{"formula": "rocksalt BaTe", "case": "+1.2% axial strain in the [001] direction", "experiment": "unstrained BaTe (Fm-3m): volume = 42.62 Å³/atom (diffraction)", "xc": "DFT (r2SCAN)", "volume [Å³/atom]": 45}
{"formula": "Cs₃TaO₈", "sg": "I-42m", "xc": "DFT (LDA)", "volume [Å³/atom]": 17}
{"formula": "ordered Zr₀.₅Ti₀.₅O₂", "sg": "P2₁/m", "xc": "DFT (PBEsol)", "remark": "doubtful: the cell's symmetry or starting geometry may have kept it from a lower structure", "volume [Å³/atom]": 11}
{"formula": "2H-SnS₂", "xc": "PBE+D3(BJ)", "volume [Å³/atom]": 22}
{"formula": "ordered Hf₀.₅Ti₀.₅S₂", "sg": "P-3m1", "xc": "MACE-MPA-0+D3(BJ) (machine-learned potential)", "volume [Å³/atom]": 20}
{"formula": "Ga6AlSb7", "sg": "Imm2", "xc": "DFT (r2SCAN)", "volume [Å³/atom]": 29}
{"formula": "CoCu2", "sg": "I4/mmm", "case": "+2% biaxial strain in the (110) plane", "xc": "vdW-DF-cx", "volume [Å³/atom]": 11}
{"formula": "LaLuO3", "sg": "P3m1", "xc": "SevenNet-0 (machine-learned potential)", "volume [Å³/atom]": 15}
{"formula": "ordered Cd₀.₅Hg₀.₅S", "sg": "P-4m2", "case": "-1% axial strain in the [110] direction", "xc": "Stillinger-Weber (force field)", "volume [Å³/atom]": 25}
{"formula": "CrMoN2", "sg": "P63/mmc", "case": "+2.4% biaxial strain in the (0001) plane", "xc": "DFT (r2SCAN)", "volume [Å³/atom]": 9}
{"formula": "CsCl-type AgF", "case": "-1% biaxial strain parallel to (001)", "experiment": "unstrained AgF (Fm-3m): volume = 14.89 Å³/atom (diffraction)", "xc": "DFT (PBEsol)", "volume [Å³/atom]": 13}
{"formula": "NiAg₂Zn", "sg": "P4/mmm", "xc": "DFT (PBEsol)", "volume [Å³/atom]": 14}
{"formula": "Pb2HfZrO6", "sg": "R3m", "case": "at 3 GPa", "xc": "DFT (PBE)", "volume [Å³/atom]": 14}
{"formula": "Hf₅N₅O₂", "sg": "C2/m", "case": "-0.5% axial strain in the [010] direction", "xc": "MACE-MPA-0 (machine-learned potential)", "volume [Å³/atom]": 12}
{"formula": "Cd3Zn3As4", "sg": "P-42m", "xc": "PET-OMat-S (machine-learned potential)", "volume [Å³/atom]": 24}
{"formula": "HfCl₄", "sg": "P2/c", "case": "+0.5% axial strain in the [001] direction", "experiment": "unstrained HfCl4 (P2/c): volume = 27.35 Å³/atom (diffraction)", "xc": "PBE+D3(BJ)", "volume [Å³/atom]": 27}